Simulation summary

When AlYO3 (P3m1, #156) is calculated with HSE06@PBE, the calculated band-gap energy is 4.9 eV.
When the (1 0 0) face of CoPdSi2 (P21, #4) (13.8 Å thick film) is calculated with PBEsol, the N(E) within ~0.2 eV of EF is 0.474 states/eV per atom.
When a neutral S interstitial in Bi3Te2S (P-3m1) (36-atom cell, from the pure elements) is calculated with SevenNet-0+D3(BJ) (machine-learned potential), the formation energy E_f is 0.3 eV.
We ran r2SCAN on Si2GeO6 (C222, #21) and found that its V/N is 14 Å³ per atom.
We ran revPBE on the (1 0 0) face of LaPd2Al2 (P4/nmm, #129) (8.8 Å thick film) (remark: doubtful: it includes the strain energy of another functional's geometry) and found that its E_surf is 1.1 J m⁻².
We ran r2SCAN+rVV10 on the (11-20) face of PbCdTe2 (R-3m, #166) (11.2 Å thick film) and found that its calculated minimum direct band gap is 0.361 eV.
We ran PBE+rVV10L on a sheet of TaSn2Se6 and found that its electron work function is 5.3 eV.
When TiGeO4 (P63mc) is calculated with PBEsol, the V/N is 23 Å³ per atom.
When chalcopyrite CuGaSe2 is calculated with PBE+D3, the V/N is 22 Å³ per atom. In the lab, it shows a volume of 21.76 Å³/atom (293 K, diffraction).
We ran PBE on 4H-ZnS and found that its calculated max. energy gap near EF is 2.045 eV and its calculated energy gap between occupied and unoccupied states is 2.045 eV. As measured, it has a band gap of 3.85 eV (4H).
We ran PBE on the (0001) face of HfC (P63/mmc, #194) (4.6 Å thick film) and found that its electron affinity χ is 2.8 eV.
When the (0 1 0) face of TiIrO4 (Cmmm, #65) (12.9 Å thick film) is calculated with PBEsol, the electron work function is 5.8 eV.